First-principles data

Task: estimate the PBEsol result for YAgS2 [P-3m1].
Answer: hole mass (harmonic mean over directions) 0.373 m_e, shear modulus (Hill average) 15.85 GPa, Young's modulus (Hill average) 44.40 GPa, elastic constant C11 122.7 GPa and elastic constant C12 51.16 GPa

Q: What does PBEsol give for Y10CuAu [I4/mmm] (remark: without LO-TO splitting)?
A: The highest zone-center phonon frequency is 153 cm-1.

Q: What does N12 give for BaRuTe [P-6m2]?
A: The resistivity times mean free path, ρλ (along c) is 202.4 10⁻¹⁶ Ω m².

Task: estimate the PBEsol result for Ba2P [Pnnm].
Answer: volume 44.1 Å³/atom

Measurements on unstrained Nb2O5 (B, C2/c) find a refractive index of 2.64 (at 632.8 nm).
Q: What does PBEsol give for R-niobia ([010] axis strained uniaxially by -2%)?
A: The lowest optical phonon at the zone centre (negative if imaginary) is 116.3 cm⁻¹, the mean electronic relative permittivity is 5.210 and the long-wavelength refractive index (mean over directions) is 2.283.

Q: What does PBEsol give for PbSi3CGe3 [Pmm2] (biaxial ε∥ = +3.6%, (100) plane)?
A: The volume is 21.3 Å³/atom.

Q: What does r2SCAN give for WGeSi [Cmmm]?
A: The lattice constant a is 4.625 Å, the lattice constant b is 7.988 Å, the lattice constant c is 4.623 Å, the density is 11.07 g/cm³ and the mean distance to the nearest neighbour is 2.622 Å.

Task: estimate the PBEsol result for hexagonal zinc telluride [P63mc] (biaxially strained by +3% in the (11-20) plane, cell otherwise fixed).
Answer: lowest optical phonon at the zone centre (negative if imaginary) 43.49 cm⁻¹

Task: estimate the PBEsol result for InAl2P2Sb [P3m1] (+1.2% biaxial strain in the (0001) plane).
Answer: volume 24.9 Å³/atom

In the lab, Ag2Se (P212121) shows a = 4.336, b = 7.072, c = 7.779 Å (powder, 300 K, synchrotron XRD, on the paper's own axes) and a density of 8 g/cm³.
Q: What does r2SCAN give for orthorhombic silver(I) selenide?
A: The lattice constant a is 4.456 Å, the lattice constant b is 7.063 Å, the lattice constant c is 7.668 Å, the density is 8.112 g/cm³, the mean distance to the nearest neighbour is 2.657 Å and the shortest distance from Ag to another atom is 2.648 Å.

Task: estimate the r2SCAN result for Au5AgAl [P4/mmm].
Answer: formation energy -0.17 eV/atom

Task: estimate the PBEsol result for Li4AgCl5 [R3m].
Answer: formation energy -1.57 eV/atom

Task: estimate the HSE06 result for CsKCd2OSe2 [Cm].
Answer: calculated band gap 2.41 eV

Task: estimate the HISS result for ScZrCoZn [P4mm].
Answer: density of states within about 0.4 eV of the Fermi level 0.460 states/eV per atom, spin polarisation near the Fermi level 9.71 % and largest spin moment on one atom 1.803 μB

Q: What does SCAN give for sodium selenide [Fdd2]?
A: The calculated band gap is 2.24 eV.

Task: estimate the LDA result for Cs2CdCl3I [I4mm].
Answer: elastic constant C33 35.92 GPa, elastic constant C44 2.15 GPa, Poisson's ratio (Hill average) 0.357, longitudinal speed of sound in a polycrystal 2.702 km/s, transverse speed of sound in a polycrystal 1.274 km/s and elastic Debye temperature 131.7 K

Q: What does PBEsol give for KBaBiI6 [P312]?
A: The bulk modulus is 9 GPa.

Task: estimate the PBEsol result for B20 RuGe.
Answer: lowest optical phonon at the zone centre (negative if imaginary) 118.7 cm⁻¹, mean lattice thermal conductivity at 300 K 8.006 W/(m K) and mean lattice thermal conductivity at 300 K with a single isotope of each element 8.296 W/(m K)

Q: What does PBEsol give for CaPdAs2O6 [R3]?
A: The formation energy is -1.28 eV/atom.

Q: What does HSE06 give for KLi2Sb [R3m]?
A: The volume is 30.4 Å³/atom.

Q: What does optPBE-vdW give for CuInSTe [I212121]?
A: The calculated band gap is 0.00 eV.

Task: estimate the r2SCAN+rVV10 result for SrInN [P4/nmm].
Answer: volume 20.5 Å³/atom

Q: What does SCAN+rVV10 give for Al2Ge4O11 [P-1]?
A: The mean electron effective mass is 0.42 m_e.

Q: What does r2SCAN+D3(BJ)-ATM give for PtN2 [Pa-3] (+2.4% biaxial strain in the (001) plane)?
A: The static dielectric constant is 22.8.

Q: What does HSE12 give for LaPt2Ge2 [I4/mmm] (remark: without LO-TO splitting)?
A: The highest zone-center phonon frequency is 227 cm-1.

Q: What does HSE06 give for PdPtIn2 [Fm-3m] (on the lattice of PdNiIn2)?
A: The density of states within about 0.2 eV of the Fermi level is 0.251 states/eV per atom and the mean Fermi velocity is 13.61 10⁵ m/s.

Task: estimate the N12 result for TaNbNi [Cmmm].
Answer: volume 15.2 Å³/atom

Task: estimate the r2SCAN result for Ti2InN [R-3m].
Answer: volume 14.3 Å³/atom

Q: What does r2SCAN give for Ti3Pt4 [I4/mmm] (+0.8% uniaxial strain along [100])?
A: The density of states within about 0.2 eV of the Fermi level is 0.704 states/eV per atom, the energy relative to the unstrained cell is 0.249 meV/atom and the uniaxial stress, positive in tension is 0.678 GPa.

Task: estimate the r2SCAN+rVV10 result for NiAu [P4/nmm].
Answer: density of states within about 0.2 eV of the Fermi level 0.707 states/eV per atom, mean Fermi velocity 3.413 10⁵ m/s, spin polarisation near the Fermi level -62.88 % and largest spin moment on one atom 0.738 μB

Q: What does PET-OMat-S (machine-learned potential) give for Ca2ZnO3 [Cmc21]?
A: The shear modulus (Hill average) is 30.96 GPa, the Young's modulus (Hill average) is 83.29 GPa, the Poisson's ratio (Hill average) is 0.345, the longitudinal speed of sound in a polycrystal is 6.091 km/s, the transverse speed of sound in a polycrystal is 2.963 km/s and the elastic Debye temperature is 400.2 K.

Task: estimate the TM result for Sn3As2S6 [P-3].
Answer: mean electron effective mass 0.48 m_e